First-principles data

As measured, unstrained Ag3AuSe2 (I4132) has a band gap of 0.9 eV (powder, diffuse reflectance). Within DFT-HSE06, Ag3AuSe2 [R32] (under uniaxial strain of -1% in the [11-20] direction) is found to have a calculated energy band gap of 0.6 eV.